compound & space group & system & measured & method & result \\
\hline
(0001) rhombohedral V$_2$TiC$_2$ surface & R$\bar{3}$m, No. 166 & sites: 2 & - & RPA, on RPBE's structures & adsorption energy of CO in the random phase approximation -2.06 eV \\
tetragonal UNa$_2$GeO$_6$ & P4$_2$/m, No. 84 & - & - & r2SCAN+rVV10 & ΔH$_f$ -2.56 eV atom⁻¹ \\
tetragonal Hf$_3$Ge$_2$ & P4/mbm, No. 127 & dilute limit of Sb doping & - & DFT (r2SCAN) & enthalpy of solution of Sb substituting for Ge -0.40 eV; enthalpy of solution of Sb substituting for Ge at the solubility limit 0.34 eV; change in supercell volume on replacing one germanium atom with antimony 7.9 Å³; binding energy E$_{bind}$ of the Sb–vacancy pair (Sb on the Ge sublattice) 0.45 eV \\
NaCl-type NdTe & - & - & volume = 31.26 Å³/atom (diffraction) & DFT (PBEsol) & atomic volume 30.8 Å³ per atom \\
orthorhombic Sr$_2$Si$_5$N$_8$ & Pmn2$_1$, No. 31 & - & - & DFT (r2SCAN) & shear modulus 97 GPa; modulus of elasticity 245 GPa \\
ThSc2Co & Cmcm & - & - & r2SCAN+rVV10 & shear modulus 33 GPa; modulus of elasticity 84 GPa \\
Ti3NbC2 & R-3m & - & - & DFT-LDA & net magnetization 0.00 Bohr magnetons per atom \\
cubic TiBaO$_3$ & - & - & density = 6 g/cm³ (cubic perovskite) & DFT (r2SCAN) & ρ$_{calc}$ 6.08 g/cm3; cohesive energy (E$_{coh}$) 6.45 eV atom⁻¹ \\
(130) orthorhombic Zr$_4$SiC$_2$ surface & Cmcm, No. 63 & - & - & RPBE & RPBE adsorption energy of O -2.71 eV \\
CuHg2AlTe4 & Pmn21 & - & - & hybrid DFT (HSE06) & calculated E$_g$ 0.95 eV \\
Ti8CN2 & C2/m & - & - & DFT (r2SCAN) & decomposition energy ΔE$_d$ (compound minus competing phases) 40 meV per atom; cohesive energy (E$_{coh}$) 5.94 eV atom⁻¹; electronic density of states at the Fermi level N(E$_F$) 0.39 per eV per atom \\
triclinic Cr$_8$Y$_7$LaTe$_8$O$_{48}$ & P$\bar{1}$, No. 2 & - & - & r2SCAN+U & ρ$_{calc}$ 5.51 g/cm3; decomposition energy ΔE$_d$ (compound minus competing phases) 3 meV per atom \\